We ran GGA-PBEsol on the (1 0 -1) surface plane of double perovskite Ca2ScTaO6 and found that its surface energy is 1.28 J/m2. When Cd3PCl3 (P-3m1) is calculated with r²SCAN+rVV10, the volume is 25.6 Å³/atom. In experiments on it, the volume is 25.71 Å³/atom (diffraction). When the (0 0 1) surface plane of orthorhombic WMo (Cmmm) is calculated with GGA-PBEsol, the surface energy is 3.35 J/m2. When tetragonal ZnGa2GeN4 (I-42m) is calculated with HSE06 hybrid DFT, the volume is 11.3 Å³/atom.